First-principles data

When Au3Ni (Pm-3m) (on the lattice of Pt3Ni) is calculated with DFT (PBE) (remark: doubtful), the density of states N(E) averaged over approximately E_F ± 0.2 eV is 0.517 states/eV per atom.

We ran DFT (PBEsol) on the hafnium niobium titanium oxide HfNbTi2O8 (No. 12) and found that its largest local spin magnetic moment μ_spin is 0.216 μ_B.

We ran DFT (PBE) on ordered Ga0.625Al0.375As0.5Sb0.5 (No. 8) (ε_[100] = -1%, uniaxial) and found that its calculated bandgap energy is 0.00 eV.

We ran DFT (PBEsol) on ordered W0.5Mo0.5Se3 (No. 123) and found that its heat of formation is 0.21 eV per atom.

We ran WC on Fe3Pt2Ni (P4/mmm) (on the lattice of Fe3Co2Ni) and found that its calculated bandgap energy is 0.00 eV.

We ran rigid-ion Morse (force field) on Ba3GeO5 (No. 140) (+1% isotropic strain within the (001) plane) and found that its V/N is 17.8 Å3/atom.

We ran rev-vdW-DF2 on SbBN2 (R3m) and found that its density of states N(E) averaged over approximately E_F ± 0.2 eV is 0.242 states/eV per atom and its Fermi-surface average of v_F is 4.786 10⁵ m/s.

When the strontium manganese cobalt oxide Sr2MnCoO6 (No. 123) (-0.5% isotropic strain within the (110) plane) is calculated with PET-OMat-S (machine-learned potential), the V/N is 11.6 Å3/atom.

When ordered Sn0.5Ge2.5N4 (No. 166) is calculated with DFT (PBE), the directionally averaged hole effective mass (harmonic mean) is 0.827 m_0.

When the lithium nickel oxide LiNiO2 (No. 12) (under biaxial strain of +4.5% in the (100) plane, other dimensions fixed) is calculated with DFT (PBEsol) (remark: doubtful), the nearest-neighbor distance averaged over all atoms is 1.989 Å, the shortest Ni–neighbor distance in the first coordination shell is 1.933 Å and the d_max from Ni to its first coordination shell is 2.084 Å.

When intermetallic Co4Al3Fe (No. 123) (+2% isotropic strain within the (100) plane) is calculated with PW91, the calculated bandgap energy is 0.00 eV.

When YCr3Fe9 (Imm2) is calculated with DFT (PBE), the largest local spin magnetic moment μ_spin is 2.170 μ_B.

When BN (No. 194) is calculated with revTPSS (remark: doubtful: it includes the strain energy of another functional's geometry), the heat of formation is -1.20 eV per atom. In experiments on it, the formation enthalpy is -1.318 eV/atom (hexagonal, 298 K).

We ran DFT (PBE) on Na2IrO3 (C2/m) and found that its magnetic moment is 0.17 μB per atom.

We ran revPBE on wurtzite CuCl (No. 186) (+1.6% axial strain along [1-100] at fixed cross-section) and found that its directionally averaged hole effective mass (harmonic mean) is 1.375 m_0, its strain energy E_s is 0.804 meV atom⁻¹ and its σ_uniaxial (tensile > 0) is 0.727 GPa. Experiment gives unstrained CuCl (F-43m) a hole mass of 2 m_e (from emission band temperature shift, exciton-electron collision emission).

We ran DFT (PBEsol) on Fe2CoNi (P4mm) (-0.75% uniaxial strain along [100]) (remark: doubtful) and found that its strain energy E_s is 0.339 meV atom⁻¹.

We ran EAM (force field) on intermetallic PdFe (No. 166) (remark: without LO-TO splitting) and found that its top zone-centre optical mode is 245 cm^-1.

When 2H-CuScO2 (No. 194) is calculated with DFT (PBE), the lowest zone-center optical phonon frequency (negative if imaginary) is 43.17 cm^-1.

When intermetallic RuIrCu4Al6 (No. 10) is calculated with DFT (PBEsol), the V/N is 14.0 Å3/atom.

We ran DFT (PBEsol) on intermetallic MgAl (No. 227) and found that its density of states N(E) averaged over approximately E_F ± 0.4 eV is 0.464 states/eV per atom.

When α-cristobalite SiO2 (No. 92) (at 6 GPa) is calculated with DFT (PBEsol), the V/N is 11.5 Å3/atom. In the lab, SiO2 (P41212) at ambient pressure shows a volume of 14.27 Å³/atom (296 K, diffraction).

When the zirconium titanium chromium nitride ZrTiCrN3 (No. 156) is calculated with MACE-MPA-0 (machine-learned potential) (remark: not the ground state), the G_VRH is 115.8 GPa, the Hill-averaged Young's modulus is 299.5 GPa, the C11 is 389.9 GPa, the C12 is 161.4 GPa, the C13 is 173.0 GPa and the C33 is 384.0 GPa.

When the calcium copper germanide Ca2CuGe (No. 38) is calculated with DFT (PBEsol), the V/N is 24.0 Å3/atom.

We ran MACE-MPA-0 (machine-learned potential) on PtPdSi2 (Pmn21) and found that its heat of formation is -0.63 eV per atom.